| formula | space group | case | method | remark | result | observed |
|---|---|---|---|---|---|---|
| β-GaN | - | - | PET-MAD-S 1.6 (machine-learned potential) | - | VRH shear modulus G 110.2 GPa; isotropic Young's modulus in the Voigt–Reuss–Hill (VRH) scheme 276.9 GPa; single-crystal elastic constant C11 273.8 GPa; single-crystal elastic constant C12 147.2 GPa; single-crystal elastic constant C44 159.8 GPa; isotropic Poisson ratio (VRH) 0.256 | C11 285 GPa (4.7 K, picosecond acoustics); GaN (F-43m): Young's modulus 293 GPa (film, Berkovich nanoindentation), C12 149 GPa (film, 515 nm, 295 K, surface Brillouin scattering), C44 157.7 GPa (film, 515 nm, 295 K, surface Brillouin scattering); GaN (P63mc): shear modulus 118 GPa, Poisson's ratio 0.255 (isotropic average of measured elastic constants) |
| ZrTi₂Zn₂Sn₂ | Fmmm | - | PET-MAD-S 1.6 (machine-learned potential) | - | lowest optical-branch frequency at the BZ center (negative for an imaginary mode) 75.70 cm^-1 | - |
| Ga₂AlAs₃ | I4̄m2 | - | PET-MAD-S 1.6+D3(BJ) (machine-learned potential) | - | VRH shear modulus G 40.59 GPa; isotropic Young's modulus in the Voigt–Reuss–Hill (VRH) scheme 101.4 GPa; single-crystal elastic constant C11 129.5 GPa; single-crystal elastic constant C12 23.21 GPa; single-crystal elastic constant C13 49.25 GPa; single-crystal elastic constant C33 103.8 GPa | - |
| TaTiN₂ | P6̄ | - | SevenNet-0 (machine-learned potential) | - | ΔHf -1.22 eV per atom | - |
| BaPbFe₄O₈ | Imm2 | - | PBE+U | - | maximum atom-resolved spin moment 4.120 Bohr magnetons | - |
| BaAl₂TiO₆ | P4/mmm | - | SCAN | - | effective mass of electrons 1.04 mₑ | - |
| HgZn₃S₄ | Pm | +2% isotropic strain within the (010) plane | DFT-PBEsol | - | atomic volume 21.1 Å³ per atom | - |
| CdMgTe₂ | P4̄m2 | - | DFT-PBE | - | ΔHf -0.67 eV per atom | - |
| hcp Re | - | - | DFT-PBEsol | doubtful | near-Fermi-level density of states (DOS, window half-width ≈ 0.2 eV) 0.846 states/eV per atom | - |
| TaNb₂Ru₉ | Cmmm | - | DFT-PBEsol | - | atomic volume 14.3 Å³ per atom | - |
| TlBiO₃ | Pm3̄m | - | PET-OMat-S (machine-learned potential) | - | atomic volume 16.2 Å³ per atom | - |
| TiSiO4 | I41md | - | DFT-PBEsol | - | ΔHf -2.86 eV per atom | - |
| Hf₄TiN₅ | I4/mmm | - | PET-MAD-S 1.6 (machine-learned potential) | - | lowest optical-branch frequency at the BZ center (negative for an imaginary mode) 70.03 cm^-1 | - |
| defect chalcopyrite ZnGa₂S₄ | I4̄ | - | AM05 | - | atomic volume 20.8 Å³ per atom | - |
| ScAlN2 | P3m1 | - | DFT-PBE | - | atomic volume 12.6 Å³ per atom | - |
| TiTaRu₂ | P4/mmm | under 4 GPa pressure | DFT-r2SCAN | - | atomic volume 14.8 Å³ per atom | - |
| cubic perovskite PbTiO₃ | - | - | DFT-PBE | - | lowest optical-branch frequency at the BZ center (negative for an imaginary mode) -183.6 cm^-1; mean clamped-ion dielectric constant 8.545; zero-frequency electronic refractive index (directional average) 2.923; optical birefringence (extraordinary minus ordinary) 0.000 | PbTiO3 (P4mm): electronic permittivity 7 (300 K), refractive index 2.668 (ceramic, at 633 nm) |
| ScGa₃C₃ | P6̄m2 | - | DFT-PBEsol | without LO-TO splitting | highest phonon wavenumber at q = 0 (without LO–TO splitting) 603 cm^-1 | - |
| Cu₄TiS₄ | I4̄2m | -3% isotropic strain within the (001) plane | DFT (LDA) | - | calculated Eg (direct) 1.805 eV | - |
| RuCo2 | C2/m | - | DFT-PBE | - | ΔHf 0.17 eV per atom | - |
| CsCu₂Br₃ | Cmcm | uniaxial strain ∥ [010]: -1% | DFT-r2SCAN | - | effective mass of electrons 0.35 mₑ | - |
| Zr₂VRu₃Si₃ | Amm2 | +2% biaxial strain parallel to (001), zero out-of-plane strain | DFT-PBE | - | near-Fermi-level density of states (DOS, window half-width ≈ 0.2 eV) 0.633 states/eV per atom; spin polarization near the Fermi level 24.41 %; maximum atom-resolved spin moment 1.061 Bohr magnetons | - |
| kieserite-type MgH₂SeO₅ | - | uniaxial strain ∥ [010]: -3% | DFT-PBE | - | energy relative to the unstrained structure 2.001 meV atom⁻¹; uniaxial stress (+ tensile, − compressive) -1.692 GPa | - |
| AlIn2GaO6 | P-6m2 | - | DFT-PBE | - | VRH shear modulus G 79.70 GPa; isotropic Young's modulus in the Voigt–Reuss–Hill (VRH) scheme 207.6 GPa; single-crystal elastic constant C11 269.4 GPa; single-crystal elastic constant C12 137.0 GPa; single-crystal elastic constant C13 122.7 GPa | - |